Calculated properties

formula & symmetry & case & functional & result & experimental value \\
\hline
NbC & P-6m2 & on the lattice of NbN & PBEsol & density of states N(E) averaged over approximately E_F ± 0.2 eV 0.709 states/eV per atom; average v_F 4.171 10⁵ m/s; unscreened plasma energy averaged over polarisation directions 5.892 eV; Drude plasma frequency for light polarized in the basal plane 5.893 eV; Drude ħω_p (c-axis component) 5.889 eV; directionally averaged resistivity–mean free path product 6.695 10⁻¹⁶ Ω m² & - \\
fluorite cadmium difluoride & - & under 2.5 GPa & WC & calculated smallest valence-to-conduction band gap at the same k-point 3.522 eV & CdF2 (Fm-3m) at ambient pressure: smallest direct gap = 8.7 eV \\